## RuCuAl$_{2}$(110) surface (P4/mmm), thickness t = 6.4 Å
DFT-PBE results
density of states within about 0.2 eV of the Fermi energy: 0.440 states/eV per atom

## Ti$_{3}$CN$_{2}$(10-10) surface (P-3m1), thickness t = 10.5 Å
DFT-PBE results
density of states within about 0.2 eV of the Fermi energy: 0.397 states/eV per atom

## WC-type VN (P-6m2), (11-20) surface, 9.5 Å film
revPBE results
density of states within about 0.2 eV of the Fermi energy: 0.531 states/eV per atom

## BaMoS$_{3}$ (P6$_{3}$/mmc)
DFT-PBEsol results
density of states within about 0.2 eV of the Fermi energy: 0.415 states/eV per atom
spin polarization near the Fermi level: 66.60 %
maximum local spin moment: 0.846 μB

## CrFeAs (P4/nmm)
AM05 results
remark: doubtful
density of states within about 0.2 eV of the Fermi energy: 0.823 states/eV per atom
spin polarization near the Fermi level: 54.52 %
maximum local spin moment: 1.747 μB
experiment: CrFeAs (P-62m): ordered moment = 0.89 μB (single crystal, for Cr, 2.5 K, single-crystal neutron diffraction)

## In$_{2}$BAs$_{3}$ (P3m1)
DFT-PBEsol results
density of states within about 0.2 eV of the Fermi energy: 0.068 states/eV per atom

## Ni$_{3}$Ga$_{4}$(001) surface (C2/m), thickness t = 13.7 Å
DFT-PBEsol results
density of states within about 0.2 eV of the Fermi energy: 0.500 states/eV per atom

## IrPtGeSi(010) surface (Pmn2$_{1}$), thickness t = 11.0 Å
DFT (LDA) results
density of states within about 0.2 eV of the Fermi energy: 0.559 states/eV per atom

## WC-type NbN (P-6m2), (11-20) surface, 10.4 Å film
DFT (r2SCAN) results
density of states within about 0.2 eV of the Fermi energy: 0.432 states/eV per atom

## CsFe$_{2}$SiAs(100) surface (I4mm), thickness t = 7.3 Å
DFT-PBEsol results
density of states within about 0.2 eV of the Fermi energy: 0.844 states/eV per atom
spin polarization near the Fermi level: -42.75 %
maximum local spin moment: 2.228 μB

## TiSi (Cmmm), (010) surface, 12.5 Å film
DFT-PBE results
density of states within about 0.2 eV of the Fermi energy: 0.687 states/eV per atom

## rock-salt lanthanum monotelluride(001) surface, thickness t = 16.2 Å
PBE+SOC results
density of states within about 0.2 eV of the Fermi energy: 0.664 states/eV per atom

## Ru$_{2}$ZnGe(110) surface (P4/mmm), thickness t = 8.4 Å
vdW-DF-cx results
density of states within about 0.2 eV of the Fermi energy: 1.238 states/eV per atom

## Hf3TiCN3 (P4mm)
DFT-PBE results
density of states within about 0.2 eV of the Fermi energy: 0.326 states/eV per atom
Hill shear modulus: 172.3 GPa
polycrystalline Young's modulus (Hill): 421.6 GPa
single-crystal elastic constant C11: 478.7 GPa
single-crystal elastic constant C12: 182.0 GPa
single-crystal elastic constant C13: 108.0 GPa

## Ru2CoCu (Pmmm)
DFT-PBEsol results
remark: doubtful
density of states within about 0.2 eV of the Fermi energy: 1.359 states/eV per atom
Fermi-surface average of v$_{F}$: 3.002 10⁵ m/s
Hill shear modulus: 122.1 GPa
polycrystalline Young's modulus (Hill): 319.4 GPa
isotropic Poisson ratio (VRH): 0.308
v$_{L}$ (polycrystal): 6.274 km/s

## Heusler ScCu$_{2}$In(110) surface (Fm-3m), thickness t = 6.8 Å
WC results
density of states within about 0.2 eV of the Fermi energy: 0.660 states/eV per atom

## Hf$_{4}$CN$_{2}$(100) surface (I4/mmm), thickness t = 11.2 Å
DFT (r2SCAN) results
density of states within about 0.2 eV of the Fermi energy: 0.463 states/eV per atom

## Hf$_{2}$CSi (Pmn2$_{1}$)
DFT (r2SCAN) results
density of states within about 0.2 eV of the Fermi energy: 0.411 states/eV per atom

## WGeSi(001) surface (Cmcm), thickness t = 11.5 Å
DFT (r2SCAN) results
density of states within about 0.2 eV of the Fermi energy: 0.561 states/eV per atom

## PbGe (F-43m)
PBEsol+D3 results
density of states within about 0.2 eV of the Fermi energy: 0.200 states/eV per atom
Fermi-surface average of v$_{F}$: 7.990 10⁵ m/s

## MgAu2Al (P63/mmc)
DFT-PBE results
density of states within about 0.2 eV of the Fermi energy: 0.219 states/eV per atom

## Ru$_{3}$Sb(111) surface (Pm-3m), thickness t = 9.0 Å
RPBE results
density of states within about 0.2 eV of the Fermi energy: 1.629 states/eV per atom

## MnAu$_{4}$ (I4/m)
DFT-PBEsol results
density of states within about 0.2 eV of the Fermi energy: 0.306 states/eV per atom
spin polarization near the Fermi level: -5.06 %
maximum local spin moment: 3.873 μB
experiment: ordered moment = 4.15 μB (for Mn)

## RuNiSi$_{4}$(101) surface (P4/mmm), thickness t = 9.5 Å
DFT (r2SCAN) results
density of states within about 0.2 eV of the Fermi energy: 0.481 states/eV per atom